Calculated properties

* monoclinic MgNiMnF₆ (C2/m, monoclinic): GGA-PBE magnetic moment 0.56 μ_B/atom
* cubic LiCaN (F4̄3m, cubic): r²SCAN atomic volume 14.0 Å³/atom
* rhombohedral Mn₃TiO₆ (R3, rhombohedral): GGA-PBE calculated bandgap energy 0.74 eV
* zinc-blende CoO (F-43m): r2SCAN+U+rVV10 magnetic moment 0.00 μ_B/atom
* orthorhombic ScSeBr (Pmmn, orthorhombic): HSEsol formation energy from the elements -1.96 eV atom⁻¹
* cubic K₂LiAlF₆ (Fm3̄m, cubic): r2SCAN+rVV10 magnetic moment 0.00 μ_B/atom
* rhombohedral TmAg₄Zn (R3m, rhombohedral): r²SCAN formation energy ΔEcp relative to the most competing phases 17 meV/atom, N(EF) 0.38 per eV per atom
* Sr5Co2Fe2O11 (Immm): r2SCAN+U mass per unit volume 5.26 g/cc
* monoclinic TlAuSe₃ (C2/c, monoclinic): r2SCAN+rVV10 atomic volume 27.1 Å³/atom
* tetragonal KTlCl₂ (P4/mmm, tetragonal), gap: HSE06, wavelength: 589, thickness: 500: r2SCAN+rVV10 with independent particles and HSE06's gap, at 589 nm n at 589 nm 1.92, birefringence at 589 nm 0.004
* CsH2PO4 (P21): r2SCAN+rVV10 atomic volume 14.1 Å³/atom [experimental value: volume 14.64 Å³/atom (diffraction)]
* WC-type VN (P-6m2): GGA-PBE bulk modulus K 334 GPa [experimental value: VN (B1, Fm-3m): bulk modulus 268 GPa (film on MgO substrate)]